DFT results

Within HISS, tetragonal V<sub>5</sub>Mo<sub>3</sub> (110) in No. 123 (film thickness 4.3 Å) is found to have a WF of 4.58 eV. Within r2SCAN, a chromium-on-cobalt substitution (CrCo) in rhombohedral Co<sub>3</sub>NiAs<sub>3</sub>S<sub>5</sub> in No. 146 (on 1 of 6 sublattice sites) is found to have a substitution energy E<sub>sub</sub> of 0.07 eV. Within PBEsol, Sn2Ge2RuP4 in P1 is found to have a hole conductivity effective mass (directional harmonic mean) of 1.281 m0 and a mixing energy relative to Ge<sub>4</sub>RuP<sub>4</sub> and Sn<sub>4</sub>RuP<sub>4</sub> in the P1 structure of 33.44 meV/atom. Within r2SCAN, monoclinic Sn<sub>2</sub>MnTe<sub>4</sub> (100) in No. 12 (film thickness 13.5 Å) is found to have a magnetic moment per atom of 0.58 μB per atom. The neutral molybdenum vacancy (VMo) in monoclinic La<sub>2</sub>MoO<sub>6</sub> in No. 14 (36-site supercell, all Δμ = 0 relative to the elemental phases) was studied in r2SCAN, where its formation enthalpy equals 14.96 eV. monoclinic Fe<sub>2</sub>Pt<sub>3</sub>Ni<sub>4</sub> in No. 12 was studied in HSE06, where its volume per atom equals 13.2 A^3/atom. Within PBEsol, the neutral antimony vacancy (VSb) (site 1 of 3) in monoclinic Ga<sub>7</sub>P<sub>2</sub>As<sub>2</sub>Sb<sub>3</sub> in No. 8 (42-site supercell, all Δμ = 0 relative to the elemental phases) (remark: doubtful) is found to have a formation enthalpy of 1.73 eV. Within DD-PBE0, monoclinic Li<sub>2</sub>ZnGeSe<sub>4</sub> in No. 7 is found to have a calculated widest band gap in the vicinity of the Fermi level of 3.159 eV and a calculated HOMO-LUMO gap of 3.159 eV. In the lab, it shows a band gap of 2.5 eV (powder, diffuse reflectance).